First-principles data

## blue gold (AuIn<sub>2</sub>), uniaxially strained by -0.5% along [001]
DFT (PBE) results
atomic volume: 24.7 Å^3/atom
lab value: unstrained AuIn2 (Fm-3m): volume 22.91 Å³/atom (diffraction)

## TiSiC<sub>2</sub> (space group P-4m2, no. 115)
DFT (PBEsol) results
single-crystal elastic constant C13: 139.1 GPa
single-crystal elastic constant C33: 301.9 GPa
single-crystal elastic constant C44: 47.17 GPa
Poisson's ratio (Voigt–Reuss–Hill average): 0.363
v<sub>L</sub> (polycrystal): 8.640 km/s
S-wave velocity of the polycrystalline material: 4.001 km/s

## NiAl<sub>5</sub> (space group P4/mmm, no. 123)
SevenNet-l3i5 (machine-learned potential) results
E<sub>form</sub>: -0.25 eV per atom

## zincblende cadmium sulfide, -3.6% (001) biaxial strain, out-of-plane dimension fixed
GW (G0W0 from PBE) results
calculated min. direct gap: 2.075 eV
lab value: unstrained CdS (zincblende, F-43m): band gap 2.46 eV (300 K, direct)

## Sr<sub>4</sub>SeO<sub>3</sub> (space group Pm-3m, no. 221)
DFT (PBEsol) results
K<sub>0</sub>: 68 GPa

## 2H-copper aluminum oxide
PET-OMat-S (machine-learned potential) results
atomic volume: 10.2 Å^3/atom
lab value: volume 9.99 Å³/atom (diffraction)

## Mg<sub>3</sub>ZnO<sub>4</sub> (space group Pm-3m, no. 221)
DFT (PBEsol) results
S-wave velocity of the polycrystalline material: 5.008 km/s
elastic Debye temperature θ<sub>D</sub>: 781.0 K

## PtCu3 (space group Pm-3m), +1.5% biaxial strain in the (111) plane
SevenNet-l3i5 (machine-learned potential) results
atomic volume: 13.1 Å^3/atom

## CuAl (space group Pm-3m)
DFT (PBEsol) results
density of states within about 0.2 eV of the Fermi energy: 0.318 states/eV per atom
mean magnitude of the group velocity on the Fermi surface: 8.820 10⁵ m/s
single-crystal elastic constant C11: 123.1 GPa
single-crystal elastic constant C12: 133.9 GPa
single-crystal elastic constant C44: 53.76 GPa

## rocksalt lead selenide
GW (G0W0 from PBE) results
calculated band gap: 0.57 eV
lab value: band gap 0.27 eV (powder, diffuse reflectance)

## tetragonal germanium disulfide (space group I-42d, no. 122)
MS2 results
directionally averaged hole effective mass (harmonic mean): 0.712 m_0

## potassium tetrafluoroaurate (space group I4/mcm, no. 140)
optB88-vdW results
atomic volume: 17.2 Å^3/atom
lab value: volume 17.01 Å³/atom (diffraction)

## Ru2RhAg (space group P3m1)
r2SCAN meta-GGA results
minimum optical phonon frequency ω<sub>min</sub> at the Γ point (imaginary modes negative): 60.01 cm^-1

## orthorhombic iron disulfide, P = 15 GPa
PBE0 results
remark: doubtful: the step to a band edge, which was taken from another method's bands, may not hold here
calculated band gap: 2.83 eV

## 2H-silicon carbide (space group P6<sub>3</sub>mc, no. 186), +1.5% (0001) biaxial strain
DFT (PBEsol) results
G<sub>VRH</sub>: 179.9 GPa
Young's modulus E in the Hill approximation: 414.8 GPa
single-crystal elastic constant C11: 462.7 GPa
single-crystal elastic constant C12: 83.67 GPa
single-crystal elastic constant C13: 45.51 GPa
lab value: SiC (6H, P63mc): Young's modulus 447 GPa (aggregate average); unstrained SiC (phase not stated): shear modulus 192 GPa (ceramic, armour-grade tile, density 3.154 g/cm3, ultrasonic)

## WCo<sub>2</sub>Ag (space group P4/mmm, no. 123), in the TaCo<sub>2</sub>Ag lattice
DFT (PBE) results
net spin moment: 0.00 Bohr magnetons per atom

## LiAsO3 (space group R-3c)
DFT (PBEsol) results
K<sub>0</sub>: 46 GPa

## aluminum, -0.8% (111) biaxial strain
DFT (PBEsol) results
density of states within about 0.2 eV of the Fermi energy: 0.390 states/eV per atom
mean magnitude of the group velocity on the Fermi surface: 14.96 10⁵ m/s
isotropically averaged Drude plasma energy: 12.40 eV
in-plane Drude plasma frequency: 12.30 eV
intraband plasma frequency ω<sub>p</sub> (E ∥ c): 12.59 eV
direction-averaged ρλ: 5.053 10⁻¹⁶ Ω m²
lab value: unstrained Al (Fm-3m): plasma energy 14.76 eV (Drude fit to measurements, epsilon infinity taken as 1), plasma energy 15.1 eV (Drude plasma energy), plasma energy 14.76 eV (Drude parameter), product of resistivity and mean free path 7.6 10⁻¹⁶ Ω m² (single crystal, by Fuchs' model, residual resistivity against thickness)

## Pt (space group Fm-3m), at 3 GPa
PW91 results
density of states within about 0.2 eV of the Fermi energy: 1.783 states/eV per atom
mean magnitude of the group velocity on the Fermi surface: 4.326 10⁵ m/s
isotropically averaged Drude plasma energy: 8.902 eV
direction-averaged ρλ: 3.478 10⁻¹⁶ Ω m²
lab value: Pt (Fm-3m) at ambient pressure: plasma energy 5.15 eV (Drude fit by eye to infrared optical constants)

## stishovite (SiO2) (space group P42/mnm), +2% uniaxial strain along [100]
PET-OMAD-S (machine-learned potential) results
atomic volume: 7.9 Å^3/atom
lab value: unstrained SiO2 (P42/mnm): volume 7.76 Å³/atom (diffraction)

## AlB2-type TaB2 (space group P6/mmm)
LAK results
density of states within about 0.2 eV of the Fermi energy: 0.329 states/eV per atom
mean magnitude of the group velocity on the Fermi surface: 9.084 10⁵ m/s

## TiNbC2 (space group P4/mmm)
DFT-LDA results
atomic volume: 10.3 Å^3/atom

## half-Heusler hafnium nickel tin (space group F-43m, no. 216)
DFT (PBEsol) results
minimum optical phonon frequency ω<sub>min</sub> at the Γ point (imaginary modes negative): 173.0 cm^-1
mean phonon thermal conductivity κ<sub>ph</sub> at a temperature of 300 K: 18.66 W/mK
isotopically pure lattice thermal conductivity κ<sub>pure</sub> at 300 K, averaged over x, y and z: 19.40 W/mK
lab value: thermal conductivity 6.7 W/(m K) (300 K)

## half-Heusler TaFeSb
DFT-LDA results
minimum optical phonon frequency ω<sub>min</sub> at the Γ point (imaginary modes negative): 188.9 cm^-1